{"compound": "HfSiC2 (11-20)", "space_group": "No. 160", "system": "9.8 Å thick", "method": "PBE0@PBE", "calculated bandgap energy [eV]": 2.19}
{"compound": "β-GaN (110)", "system": "9.5 Å thick", "method": "PBE0@PBE", "calculated bandgap energy [eV]": 3.49, "measured": "bulk GaN (cubic, F-43m): band gap 3.3 eV"}
{"compound": "CsRbH2", "space_group": "P4/mmm", "method": "HSE06@PBE", "calculated bandgap energy [eV]": 2.99}
{"compound": "orthorhombic MgGeN2", "method": "PBEsol", "calculated bandgap energy [eV]": 2.74, "measured": "MgGeN2 (Pna21): band gap 4.28 eV (film, optical transmittance)"}
{"compound": "CdAu2Ca (110)", "space_group": "No. 225", "system": "9.7 Å thick", "method": "LDA", "calculated bandgap energy [eV]": 0.00}
{"compound": "wurtzite AlP", "space_group": "No. 186", "method": "GW (G₀W₀@PBE)", "calculated bandgap energy [eV]": 2.75, "measured": "AlP (zincblende, F-43m): band gap 2.42 eV (300 K, indirect)"}
{"compound": "alpha-PbF2 (010)", "space_group": "No. 62", "system": "5.8 Å thick", "method": "HSE06@PBE", "calculated bandgap energy [eV]": 5.72, "measured": "bulk PbF2 (CaF2 type, Fm-3m): band gap 5.0 eV (approximate)"}
{"compound": "ZrHfO4", "space_group": "No. 4", "method": "PBE0@PBE", "calculated bandgap energy [eV]": 6.39}